Computed values

crystal	space group	case	theory	remark	result	experiment
Pd9Sn2Bi intermetallic	P4/mmm	neutral Sn antisite on the Pd site (SnPd) (site 3 of 4), 24-atom supercell, elemental reference states	PBEsol	-	formation energy E_f 1.76 eV	-
Ni3Cu7 intermetallic	C2/m	-	EAM (force field)	-	volume per atom 11.7 Å^3/atom	-
P	Amm2	neutral interstitial H atom (H_{i}), simulation box of 24 atoms	LDA	-	calculated largest eigenvalue gap in the neighborhood of the Fermi level 0.454 eV; calculated electronic gap between occupied and empty levels 0.000 eV	undoped P (black phosphorus (orthorhombic), Cmce): band gap 0.33 eV (4.4 K, scanning tunneling spectroscopy)
Cu3Au-type Pt3Sn	-	Pt-site In (InPt), on 1 of 24 sublattice sites	r2SCAN+SOC	doubtful: it includes the strain energy of another functional's geometry	substitution energy 0.78 eV	-
Ca2BiF	P4/nmm	(100) surface, 11.6 Å film	HSEsol+SOC	-	valence band maximum below the vacuum level 3.06 eV	-
molybdenum germanide MoGe2	P6_222	(0001) face, thickness t = 9.0 Å	MS0	-	vacuum work function 4.28 eV	-
Y2NiZn intermetallic	Fm-3m	(1 1 0) face, thickness t = 7.3 Å	HSE06	doubtful: it includes the strain energy of another functional's geometry	E_surf 1.11 J m-2	-
NbRuGe	P-6m2	(11-20) surface, 4.2 Å film	PBEsol	-	vacuum work function 4.59 eV	-